{"formula": "orthorhombic RuGe", "sg": "Pnma", "case": "on the lattice of NiGe", "xc": "HSE06 hybrid DFT", "DOS near EF (about ±0.4 eV) [states/eV per atom]": 0.553, "frequency of the highest optical mode at Γ in the computed cell [cm⁻¹]": 342.7}
{"formula": "Li4TiSnO6", "sg": "C2/m", "xc": "PBEsol+U", "remark": "doubtful: it includes the strain energy of another functional's geometry", "ΔH_mix relative to Li2SnO3 (Cmmm) and Li2TiO3 (Cmmm) [meV/atom]": 20.76}
{"formula": "orthorhombic RuCuAl", "sg": "Fmmm", "xc": "HSE06 hybrid DFT", "formation energy [eV/atom]": -0.09}
{"formula": "Tl2ThSnS4", "sg": "P2/m", "xc": "DFT (PBEsol)", "Hill-averaged shear modulus GH [GPa]": 22.64, "Hill-averaged Young's modulus [GPa]": 58.25, "Poisson's ratio (Voigt–Reuss–Hill average)": 0.286, "polycrystalline longitudinal sound velocity [km/s]": 3.327, "polycrystalline transverse sound velocity [km/s]": 1.820}
{"formula": "MnSe2", "sg": "P-3m1", "case": "on the lattice of MnS2", "xc": "r²SCAN+rVV10", "lowest optical-branch frequency at the BZ center (negative for an imaginary mode) [cm⁻¹]": 151.1}
{"formula": "Ba2Ag2AsP", "sg": "P-6m2", "xc": "HSE06 hybrid DFT", "theoretical energy band gap [eV]": 0.77}
{"formula": "HgGa4As4S", "sg": "R3m", "xc": "HSE06 hybrid DFT", "formation energy [eV/atom]": -0.44}
{"formula": "Al2AgCu5", "sg": "P4/mmm", "xc": "r²SCAN+SOC", "formation energy [eV/atom]": -0.12}
{"formula": "trigonal GeSi2", "sg": "P-3m1", "xc": "r2SCAN meta-GGA", "lowest optical-branch frequency at the BZ center (negative for an imaginary mode) [cm⁻¹]": 79.81, "isotropic average of the lattice thermal conductivity tensor at 300 K [W/(m K)]": 78.67, "κL (⊥ c, 300 K) [W/(m K)]": 86.56, "κL,c(300 K) [W/(m K)]": 62.88, "mean κ_lat of the monoisotopic crystal at T = 300 K [W/(m K)]": 91.35}
{"formula": "orthorhombic La2Ti4Co3Ir", "sg": "Amm2", "xc": "PET-OMat-S (machine-learned potential)", "Hill-averaged shear modulus GH [GPa]": 25.38, "Hill-averaged Young's modulus [GPa]": 70.06, "frequency of the highest optical mode at Γ in the computed cell [cm⁻¹]": 302.8, "ΔH_mix relative to LaTi2Ir2 (I4/mmm) and LaTi2Co2 (I4/mmm) [meV/atom]": 1.959, "Poisson's ratio (Voigt–Reuss–Hill average)": 0.380, "polycrystalline longitudinal sound velocity [km/s]": 4.181}
{"formula": "HfAl2Mn3", "sg": "P4/mmm", "case": "+5.4% shear strain between [100] and [001]", "xc": "DFT (PBEsol)", "remark": "without LO-TO splitting", "highest optical phonon frequency at Γ [cm⁻¹]": 343}
{"formula": "zinc-blende CdSe", "sg": "F-43m", "case": "+1% biaxial strain in the (110) plane", "xc": "HSE06 hybrid DFT", "volume [Å³/atom]": 29.4, "lab value": "unstrained CdSe (P63mc): volume 28.05 Å³/atom (diffraction)"}